Computed values

Calculations on monoclinic Ga3AlO6 (Cm, #8) with DFT (PBE) yield an atomic volume of 10.6 A^3/atom.

With PET-MAD-S 1.6 (machine-learned potential), we obtain for Zr3AlC2 MAX phase (P63/mmc, #194) a ΔEf of -0.89 eV per atom.

Calculations on a 2D form of W2S3Se with DFT (PBEsol) (remark: doubtful) yield a valence band maximum below the vacuum level of 5.35 eV.

When unstrained MgSnN2 (alloy, Fm-3m) is measured, the band gap is 2.3 eV. With PBE+D3(BJ), we obtain for MgSnN2 (P3m1) (on the lattice of MgGeN2) a calculated direct band gap of 0.308 eV.

Calculations on orthorhombic HfNb2TiO8 (Pmm2, #25) with optB88-vdW yield a largest single-site spin moment (m_max) of 0.491 μB.

With DFT (PBEsol), we obtain for rhombohedral zinc tin nitride (ZnSnN2) (R-3m, #166) (constrained to the ZnGeN2 lattice) a GH of 154.7 GPa, an E_VRH of 407.2 GPa, a c11 of 639.4 GPa, a c12 of 278.7 GPa and a c13 of 233.3 GPa.

Measurements on unstrained Te (hexagonal-rhombohedral, P3121) find a density of 6.24 g/cm³ (293 K). With DFT-LDA, we obtain for cubic tellurium (Te) (Pm-3m, #221) (+2% (001) biaxial strain) a ρ of 6.645 g cm⁻³, a ⟨dNN⟩ of 3.109 angstrom, a minimum distance from Te to its nearest neighbors of 3.109 angstrom, a longest Te–neighbour distance in the first coordination sphere of 3.203 angstrom and a perpendicular strain ε⊥ along the (001) normal of -1.000 %.

When unstrained In2O3 (bixbyite) is measured, the optical gap is 3.7 eV (onset of strong direct absorption, not the fundamental gap, optical absorption). With DFT (r2SCAN), we obtain for rhombohedral indium oxide (In2O3) (R-3, #148) (sheared by +5.4% between the [0001] and [11-20] axes) a calculated band gap of 1.74 eV.

Calculations on a 2D form of bismuth chloride (BiCl3) (uniaxial strain of -0.8% in the sheet plane, transverse to the shortest primitive vector) with hybrid DFT (HSE06) yield a valence band maximum below the vacuum level of 8.54 eV.

With DFT (PBEsol), we obtain for tetragonal Mn2HgSi (P4/mmm, #123) a net spin moment of 1.19 μB per atom.

With MACE-MPA-0 (machine-learned potential), we obtain for TiCoCuAl (P4mm) (remark: doubtful: it relaxed to a cell whose proportions differ from the given one's by over 8%) a c44 of 80.09 GPa, a polycrystalline Poisson's ratio ν (Hill average) of 0.338, a longitudinal acoustic velocity (polycrystalline average) of 5.848 km/s, a transverse acoustic velocity vT in polycrystalline form of 2.890 km/s and a Debye temperature from elastic wave velocities of 409.8 K.

With DFT (r2SCAN), we obtain for W2Mo2Se3Te5 (P3m1) a calculated band gap of 0.65 eV.

Calculations on orthorhombic BaSnO2 (Cmc21, #36) with rVV10 yield a ρ of 6.066 g cm⁻³, a ⟨dNN⟩ of 2.256 angstrom, a b-axis length of 5.454 angstrom and a cell parameter along the c axis of 11.04 angstrom.

In experiments on Sn (β-Sn, I41/amd), the highest zone-centre phonon is 126.6 cm⁻¹ (Γ5 mode, zero-pressure value of fit to pressure data, Raman spectroscopy). Calculations on hcp tin with rev-vdW-DF2 (remark: without LO-TO splitting) yield a maximum zone-center phonon frequency (no LO-TO splitting) of 90 cm^-1.

Calculations on 3R-TaSe2 (R3m) (started as R3m (form 1)) with DFT-LDA (remark: doubtful: it includes the strain energy of another functional's geometry) yield an E − E_2H of -5.63 meV atom⁻¹.

With GFN1-xTB (tight binding), we obtain for monoclinic Ge3Si5 (Cm, #8) (remark: doubtful: the gap is so narrow that the bands may be inverted) a harmonic mean of the directional hole effective masses of 0.221 m_0.